DFT results

diamond-cubic Ge (Fd-3m); DFT (PBE); volume 24.0 Å³/atom [measured: volume 22.63 Å³/atom (diffraction)]
NbSiC2 (P-4m2); DFT (PBEsol) (remark: doubtful); electronic DOS in a window of about ±0.4 eV centered on the Fermi energy 0.571 states/eV per atom